Simulation summary

GGA-PBEsol predicts that CoPtNi4 (space group C2/m) has a volume per atom of 11.3 Å³/atom. SevenNet-0 (machine-learned potential) gives ZrTaCoSi2 (space group I-4m2) a volume per atom of 15.6 Å³/atom. r²SCAN predicts that Li2ReSe3 (space group R-3c) has a volume per atom of 17.0 Å³/atom. GGA-PBEsol predicts that Mg2Be2S3Te (space group Pmmm) has a volume per atom of 16.9 Å³/atom. GGA-PBEsol predicts that silicon(IV) sulfide (SiS2) (space group C2/m) has a volume per atom of 16.9 Å³/atom. Measurements on SiS2 (I-42d) find a volume of 21.34 Å³/atom (diffraction). r²SCAN gives ordered CdSe0.5Te0.5 (space group P3m1) a volume per atom of 32.0 Å³/atom. PET-OMat-S (machine-learned potential) gives Ti2CoNi (space group I4/mmm) a volume per atom of 13.4 Å³/atom. PET-OMat-S+D3(BJ) (machine-learned potential) gives SmSI (space group R-3m) a volume per atom of 32.1 Å³/atom. Measurements on it find a volume of 32.46 Å³/atom (diffraction). HSE03 gives La2W (space group I4/mmm) a volume per atom of 30.2 Å³/atom. SOGGA gives Heusler FeCo2Ge (space group Fm-3m) a volume per atom of 11.2 Å³/atom. PBEsol+D3(BJ) predicts that beta-acetonitrile (methyl cyanide) (space group Cmc2_1) (at 3 GPa) has a volume per atom of 7.7 Å³/atom. Experimentally, C2H3N (Cmc21) at ambient pressure has a volume of 10.74 Å³/atom (206 K, diffraction). N12 gives MgHg7S4Se4 (space group P3m1) (+1.2% biaxial strain in the (11-20) plane) a volume per atom of 27.5 Å³/atom. SevenNet-l3i5 (machine-learned potential) gives Pt5NiGe3 (space group Amm2) a volume per atom of 15.3 Å³/atom. r2SCAN+rVV10 gives HfZr4Se5Te5 (space group P3m1) (+1.5% uniaxial strain along [1-100]) a volume per atom of 28.6 Å³/atom. rev-vdW-DF2 gives GaSb3S3Te3 (space group Pm) a volume per atom of 27.5 Å³/atom. r²SCAN predicts that SrTiNiAs2 (space group F222) has a volume per atom of 20.5 Å³/atom. r²SCAN predicts that Rh8CuNi (space group P4/mmm) has a volume per atom of 13.3 Å³/atom. EAM (force field) gives PtCo5Al6 (space group Cmmm) (at 2 GPa) a volume per atom of 13.1 Å³/atom. MACE-MPA-0 (machine-learned potential) gives hcp cobalt metal (space group P6_3/mmc) (-1.6% uniaxial strain along [1-100]) a volume per atom of 10.8 Å³/atom. As measured, unstrained Co (P63/mmc) has a volume of 11.08 Å³/atom (diffraction). GGA-PBEsol predicts that PtSiGe (space group P4_2/mmc) has a volume per atom of 17.0 Å³/atom. r²SCAN predicts that NbRhCu4 (space group F-43m) has a volume per atom of 12.7 Å³/atom. rev-vdW-DF2 predicts that ordered GeS0.5Se0.5 (space group Pmn2_1) (-0.8% biaxial strain in the (010) plane) has a volume per atom of 21.9 Å³/atom. r2SCAN-L predicts that ZnNbVO6 (space group Cm) has a volume per atom of 11.7 Å³/atom. r²SCAN predicts that LaPtSi2 (space group Cmcm) has a volume per atom of 19.6 Å³/atom.